DFT results

1. ScIrBi in F-43m: HSE06 computed band gap 0.00 eV
2. Au8Ag3In2 in Cmmm, no. 65, (110) surface, film thickness 21.0 Å: AM05 density of states within about 0.2 eV of the Fermi level 0.288 states/eV per atom
3. CuAsF5 in C2/c, sheet, 1 layer: HSEsol (remark: not the ground state) ionization energy 9.52 eV
4. Sc4AuGa3 in P4/mmm, no. 123, (110) surface, film thickness 4.7 Å: r2SCAN surface energy 1.27 J/m²
5. CrAl2 in I4_1/amd, no. 141: r2SCAN magnetic moment 0.93 μB per atom
6. Mn5NiS8 in I-4m2, no. 119, point defect Ti_Mn (6-fold site), on 1 of 10 sublattice sites: PBEsol substitution energy -1.84 eV
7. Zr6PtPd in I4/mmm, no. 139: MACE-MPA-0 (machine-learned potential) shear modulus (Hill average) 43.22 GPa, Young's modulus (Hill average) 116.6 GPa, elastic constant C11 182.6 GPa, elastic constant C12 102.0 GPa, elastic constant C13 114.2 GPa, elastic constant C33 139.4 GPa
8. cubic zinc nitride: r2SCAN50 computed widest gap near the Fermi level 3.793 eV, computed gap between filled and empty levels 3.793 eV; vs measured: Zn3N2 (cubic anti-bixbyite, Ia-3): band gap 1.2 eV (film, optical transmittance and reflectance)
9. TlNi3O6 in C2/m, no. 12, (010) surface, film thickness 16.9 Å: PBEsol+DMFT largest lasting moment of a d shell in the paramagnet 1.124 μB, largest instantaneous moment of a d shell 1.462 μB
10. HfTa3C2 in P6_3/mmc, no. 194, neutral point defect O_i, 48-atom cell, chemical potentials of the pure elements: SOGGA (remark: doubtful: it includes the strain energy of another functional's geometry) formation energy -4.96 eV
11. Fe5Co6Si in Immm, no. 71, neutral point defect V_Co (14-fold site), 24-atom supercell: WC density of states within about 0.4 eV of the Fermi level 0.748 states/eV per atom, spin polarisation near the Fermi level -51.32 %, net spin moment of the cell 45.51 μB, largest spin moment on one atom 2.918 μB
12. Ti4NiPt3Ge4 in P-43m, no. 215: r2SCAN formation energy -0.91 eV per atom
13. KAgSe in P4/nmm, no. 129, (100) surface, film thickness 8.9 Å: HSE06 surface energy 0.33 J/m²
14. wurtzite boron phosphide in P6_3mc, no. 186, point defect Sb_P, on 1 of 36 sublattice sites: LDA (remark: doubtful: it includes the strain energy of another functional's geometry) substitution energy 2.63 eV
15. HfCoSi3 in Cmmm, no. 65, (100) surface, film thickness 3.8 Å: r2SCAN work function 4.73 eV
16. Ba2Ca2As2O in I4/mmm, no. 139, neutral point defect V_As, 35-atom supercell: PBEsol computed widest gap near the Fermi level 0.489 eV, computed gap between filled and empty levels 0.000 eV